SnSiSSe3 (P3m1) by PBE0@PBE → calculated band gap E_g 1.68 eV
CoCO3 (R-3c), -1.5% uniaxial strain along [0001] by DFT-HSE06 → calculated band gap E_g 4.56 eV
rhombohedral BiO₃Ti (R3̄) by optB88-vdW → average electron effective mass 0.48 m_e
monoclinic LiNbSe₃ (C2/m) by LAK (remark: doubtful: it includes the strain energy of another functional's geometry) → E_f -0.83 eV/atom
tetragonal AlN₂Y (P4/mmm) by DFT (LDA) → hole effective mass (harmonic mean over directions) 0.232 m_e
demicheleite-(Br) (bismuth thiobromide), -1.5% equibiaxial strain in (100) by PBE+D3(BJ) → calculated band gap E_g 1.92 eV; vs measured: unstrained BiSBr (Pnma): band gap = 1.95 eV (experimental value quoted from Springer Materials)
orthorhombic Mo₂N₄NbTi (Pmmm) by DFT-PBEsol → E_f -0.94 eV/atom
rhombohedral HfMgO₆SnZn (R3), uniaxial strain ε = +1.2% along [0001] by HSE06@PBE → calculated smallest valence-to-conduction band gap at the same k-point 5.064 eV
hexagonal MoSiTi (P6̄2m) by PET-OMat-S (machine-learned potential) → elastic stiffness coefficient c44 90.19 GPa, Poisson's ratio from the Hill-averaged bulk and shear moduli 0.304, polycrystalline longitudinal elastic wave velocity v_l 6.864 km s⁻¹, aggregate shear-wave velocity V_S 3.645 km s⁻¹, Debye temperature derived from elastic moduli 489.9 K
Pb2SnGeS4, sheet by HSE06@PBE (remark: doubtful) → electron affinity (EA) 2.40 eV
Nb3TiO8 (Cmmm), -3% uniaxial strain along [010] by DFT-PBE → N(E) within ~0.4 eV of E_F 0.586 states/eV per atom, ΔE vs. the undeformed cell 13.03 meV atom⁻¹, σ (uniaxial, tension positive) -11.05 GPa
tetragonal Bi₂Mn₂O₃Se₂ (I4/mmm), uniaxial [100] strain of +3%, laterally clamped by DFT-PBE (remark: not the ground state) → N(E) within ~0.2 eV of E_F 0.295 states/eV per atom, spin polarisation in the vicinity of the Fermi level 6.77 %, highest spin moment of any atom 3.613 μB, ΔE vs. the undeformed cell 6.452 meV atom⁻¹, σ (uniaxial, tension positive) 3.746 GPa